Simulation summary

Formula & Space group & Case & lab value & Method & Remark & Result \\
\hline
tetragonal barium iron selenide (BaFe₂Se₄) & I4/m & - & ordered moment 2.09 μB (for Fe, at 2 K, by neutron diffraction, on a powder) & PBEsol & not the ground state & electronic density of states near the Fermi level (within about 0.2 eV) 0.731 states/eV per atom; spin polarization near the Fermi level -20.86 %; largest local spin magnetic moment μ_spin 0.573 μ_B \\
hexagonal titanium vanadium molybdenum nitride (Ti₂VMoN₄) & P6̄m2 & - & - & HSE06 & - & electronic density of states near the Fermi level (within about 0.2 eV) 0.388 states/eV per atom \\
trigonal Ni₂Sn₃ intermetallic & P3̄m1 & - & - & PBEsol & - & electronic density of states near the Fermi level (within about 0.2 eV) 0.528 states/eV per atom; shear modulus (VRH average) 18.67 GPa; aggregate Young's modulus Y (VRH) 52.54 GPa; elastic modulus C11 143.0 GPa; elastic modulus C12 83.25 GPa; elastic modulus C13 85.38 GPa \\
rhombohedral In₂Al₂As₃Bi & R3m & - & - & rev-vdW-DF2 & - & electronic density of states near the Fermi level (within about 0.2 eV) 0.154 states/eV per atom \\
cubic Mn₂RhIn intermetallic & F4̄3m & same cell size and shape as Mn₂CoIn & - & mBEEF & - & electronic density of states near the Fermi level (within about 0.2 eV) 0.297 states/eV per atom; mean magnitude of the group velocity on the Fermi surface 6.307 10⁵ m/s; spin polarization near the Fermi level 40.66 %; largest local spin magnetic moment μ_spin 3.916 μ_B \\
rhombohedral In₅PSb₄ & R3m & (0001)-plane biaxial strain: +3% & - & PBEsol & - & electronic density of states near the Fermi level (within about 0.2 eV) 0.072 states/eV per atom; strain energy per atom 15.94 meV per atom; half-trace of the in-plane stress tensor (compression negative) 2.482 GPa \\
orthorhombic YZrCu₂ intermetallic & Amm2 & - & - & r2SCAN & - & electronic density of states near the Fermi level (within about 0.2 eV) 1.041 states/eV per atom; mean magnitude of the group velocity on the Fermi surface 2.072 10⁵ m/s; polarization-averaged intraband plasma energy 2.616 eV; bulk resistivity × MFP, directional mean 18.33 10⁻¹⁶ Ω m² \\
hexagonal InZrAg intermetallic & P6₃/mmc & same cell size and shape as MgZrAg & - & LAK & - & electronic density of states near the Fermi level (within about 0.2 eV) 0.698 states/eV per atom \\
tetragonal lanthanum palladium phosphide (LaPdP) & I4₁md & - & - & optB88-vdW & - & electronic density of states near the Fermi level (within about 0.2 eV) 0.409 states/eV per atom \\
Ta2Ag & P4/nmm & - & - & r2SCAN & - & electronic density of states near the Fermi level (within about 0.2 eV) 0.585 states/eV per atom \\
rhombohedral Ta₂Co₃Cu intermetallic & R3̄m & - & - & SG4 & - & electronic density of states near the Fermi level (within about 0.2 eV) 1.047 states/eV per atom \\
monoclinic MoAl₇ intermetallic & P2/m & - & - & LDA & - & electronic density of states near the Fermi level (within about 0.2 eV) 0.492 states/eV per atom \\